Simulation summary

At the DFT-PBEsol level, orthorhombic Cu1 Ni1 (Cmmm) shows a volume per atom of 10.9 Å3/atom.
According to DFT-PBEsol, hexagonal ordered Ti<sub>0.5</sub>Zr<sub>0.5</sub>N (P-6m2) (remark: doubtful) has a mean Fermi velocity ⟨v<sub>F</sub>⟩ of 4.288 10⁵ m/s.
According to DFT-PBE, monoclinic Co1 Ge2 Mg1 N4 (Cm) has a mean distance between the cobalt site and the 3 closest atoms of 1.924 Å.
According to HSEsol, rutile GeO<sub>2</sub> has a calculated E<sub>gap</sub> of 3.46 eV. Experiment gives it a band gap of 4.68 eV (rutile).
At the DFT-PBEsol level, tetragonal Al2 Ga1 In1 N4 (P-42m) (+6.75% shear strain between [110] and [001]) shows a total (electronic + ionic) dielectric constant of 10.3.
At the MACE-MPA-0 (machine-learned potential) level, tetragonal Mo1 N2 Ru2 Zr1 (P4mm) (at 6 GPa) (remark: doubtful: it relaxed to a cell whose proportions differ from the given one's by over 8%) shows a volume per atom of 12.6 Å3/atom.
At the DFT-PBE level, orthorhombic Mo1 O9 W2 (Cmmm) (+2% biaxial strain in the (010) plane) (remark: doubtful) shows a strain energy per atom of 16.24 meV per atom.
At the rSCAN level, a sheet of Ga1 Te1 shows an ionization potential of 5.54 eV.
At the DFT-PBEsol level, tetragonal As2 Li5 Mo1 N1 (P4/mmm) shows a volume per atom of 13.2 Å3/atom.
According to DFT-r2SCAN, orthorhombic ordered W<sub>0.5</sub>Mo<sub>0.5</sub> (Cmmm) (+1.6% biaxial strain in the (100) plane) has a calculated E<sub>gap</sub> of 0.00 eV.
At the DFT (LDA) level, rhombohedral Sb2 Te3 (R-3m) (-1.5% uniaxial strain along [11-20]) shows a strain energy per atom of 1.234 meV per atom and a uniaxial stress (tension positive) of -0.849 GPa.
According to DFT-r2SCAN, monoclinic Co3 F12 K2 Li1 (C2/m) has a maximum spin magnetic moment on a single atom of 3.220 μB.
According to DFT-r2SCAN, cubic Li2 Sn1 (Fm-3m) (on the lattice of Mg2Sn) has an average DOS within approximately ±0.2 eV of the Fermi level of 0.697 states/eV per atom and a mean Fermi velocity ⟨v<sub>F</sub>⟩ of 6.224 10⁵ m/s.
At the DFT (LDA) level, orthorhombic Fe1 Ge1 Sn1 (Ima2) (spins alternating (110) planes) shows a calculated E<sub>gap</sub> of 0.00 eV.
According to AM05, Al1 N1 (remark: doubtful: it includes the strain energy of another functional's geometry) has an energy difference ΔE with respect to the zincblende phase of -22.71 meV per atom.
According to DFT-PBE, monoclinic C1 Hf2 N1 (C2/m) has an average DOS within approximately ±0.2 eV of the Fermi level of 0.229 states/eV per atom.
According to DFT-PBE, trigonal Mo1 Nb1 S3 Se1 (P3m1) has an average DOS within approximately ±0.2 eV of the Fermi level of 0.454 states/eV per atom.
According to rev-vdW-DF2, hexagonal Ga1 N1 (P-6m2) has a bulk modulus of 88 GPa. In the lab, Ga1 N1 (P63mc) shows a bulk modulus of 180 GPa.
According to PBE+D3(BJ), trigonal Al4 N3 Sb1 (P3m1) (remark: doubtful: the cell may not be fully relaxed) has a ΔH<sub>f</sub> of -0.64 eV per atom.
At the PBE+D3(BJ) level, trigonal ordered TiS<sub>0.4</sub>Se<sub>1.6</sub> (P-3m1) shows a ΔH<sub>f</sub> of -1.19 eV per atom.
According to DFT-PBE, hexagonal As1 Cl1 Ta1 (P-6m2) (P-6m2 order with 33% unlike pairs) has an average DOS within approximately ±0.4 eV of the Fermi level of 0.476 states/eV per atom.
According to DFT-PBEsol, orthorhombic Hg3 Sb1 (Pmm2) (on the lattice of Ag3Sb) has an average DOS within approximately ±0.2 eV of the Fermi level of 0.401 states/eV per atom and a mean Fermi velocity ⟨v<sub>F</sub>⟩ of 9.933 10⁵ m/s.
According to DFT-PBEsol, tetragonal Ag1 Au1 Cu2 Sn2 (I4mm) has an average DOS within approximately ±0.2 eV of the Fermi level of 0.314 states/eV per atom.
According to DFT-PBEsol, rhombohedral Al1 Mg2 Mn3 Se8 (R-3m) (+2% biaxial strain in the (11-20) plane) has a strain along the (11-20) plane normal of -1.896 %.
According to PET-OMat-S (machine-learned potential), orthorhombic Al8 Cu2 Ni5 Ru1 (Cmmm) (remark: without LO-TO splitting) has a highest phonon wavenumber at q = 0 (without LO–TO splitting) of 380 cm-1.
According to DFT-PBE, monoclinic C3 Hf1 Ti2 (C2/m) (-1% uniaxial strain along [100]) (remark: doubtful: the k-mesh, or the interpolation on it, may be too coarse) has an average DOS within approximately ±0.4 eV of the Fermi level of 0.162 states/eV per atom.
According to DFT-PBE, monoclinic La4 O9 Y2 (C2/m) (+1.6% biaxial strain in the (001) plane, other dimensions held) has a strain energy per atom of 5.462 meV per atom and a half-trace of the in-plane stress tensor (compression negative) of 3.510 GPa.
At the DFT-r2SCAN level, cubic BaTiO<sub>3</sub> (Pm-3m) shows a volume per atom of 12.7 Å3/atom. In experiments on it, the volume is 12.89 Å³/atom (diffraction).
According to DFT-PBE, orthorhombic C1 Ge8 Si1 (Imm2) (+2.25% shear strain between [100] and [010]) has a calculated E<sub>gap</sub> of 0.00 eV.
At the WC level, a sheet of Mo1 Re1 Se4 (+0.5% biaxial strain in its plane) shows an average DOS within approximately ±0.2 eV of the Fermi level of 0.422 states/eV per atom.
At the rVV10 level, monoclinic Ge4 Se7 Sn4 Te1 (Pm) shows a hole effective mass m<sub>h</sub>* harmonically averaged over directions of 0.467 m_e.
According to GW (G₀W₀@PBE), anatase TiO<sub>2</sub> has a calculated direct band gap of 4.038 eV. When TiO2 (I41/amd) is measured, the smallest direct gap is 3.5 eV (anatase).